Compound, Symmetry, Case, Theory, Remark, Highest Γ-point phonon frequency [1/cm], experimental value
Ti4NiGaC2, P-6m2, -, PBEsol, without LO-TO splitting, 636, -
Cs4BeP2, R-3m, -, r2SCAN+D3(BJ)-ATM, without LO-TO splitting, 867, -
Ba3Hf2O7, I4/mmm, -0.75% isotropic strain within the (100) plane, r2SCAN, without LO-TO splitting, 691, -
Al4PNSb2, P-4m2, -, PET-OMat-S (machine-learned potential), without LO-TO splitting, 416, -
Sn2Pb3Si3, Cmm2, +0.5% isotropic strain within the (001) plane, PBEsol, without LO-TO splitting, 367, -
Re2Al, I4/mmm, -, PBEsol, without LO-TO splitting, 347, -
CdGa2Te4, R-3m, -, rVV10, without LO-TO splitting, 222, CdGa2Te4 (I-4): highest zone-centre phonon 234 cm⁻¹ (Raman scattering)
HgAl2, Fm-3m, lattice parameters set to AuAl2 values, r2SCAN, without LO-TO splitting, 286, -
Sc2InAlN4, P3m1, at 4 GPa, r2SCAN, doubtful: the cell's symmetry or starting geometry may have kept it from a lower structure; without LO-TO splitting, 761, -
RbK3Na2As2, P3m1, -3% uniaxial strain along [11-20], r2SCAN, without LO-TO splitting, 178, -
CaNiMnGe2, I-4m2, -, r2SCAN, without LO-TO splitting, 274, -
Ca6ZrO8, Fm-3m, -, PET-OMat-S (machine-learned potential), without LO-TO splitting, 578, -
Cs2LiGaF6, Fm-3m, -, PBEsol, without LO-TO splitting, 463, -
CrB-type NbB, Cmcm, -, PET-OMat-S (machine-learned potential), without LO-TO splitting, 591, -
Sr2CdSn3, Cm, -, HSE06, without LO-TO splitting, 140, -
TiCuAl, P63/mmc, -, MACE-MPA-0 (machine-learned potential), without LO-TO splitting, 328, -
Sc2SnSb, R-3m, -, r2SCAN, without LO-TO splitting, 237, -
TiS2, Pbca, -, GFN1-xTB (tight binding), without LO-TO splitting, 365, -
Sc2TiO5, Cmc21, -, r2SCAN, without LO-TO splitting, 927, -
tetragonal PbTiO3, -, sheared by +1.5% between the [001] and [100] axes, PBEsol, without LO-TO splitting, 677, "unstrained PbTiO3 (tetragonal perovskite, P4mm): highest zone-centre phonon 626.8 cm⁻¹ (ceramic, 300 K, unpolarised Raman)"
SnSi2, I41/amd, -2.25% isotropic strain within the (001) plane, PBEsol, without LO-TO splitting, 455, -
LiSr2AgO4, P4/mmm, -, SG4, without LO-TO splitting, 577, -
K2Mg2PBi, P4mm, -, PET-MAD-S 1.6 (machine-learned potential), without LO-TO splitting, 299, -
ordered Ba0.5Ca0.5N2, C2, -, WC, without LO-TO splitting, 1547, -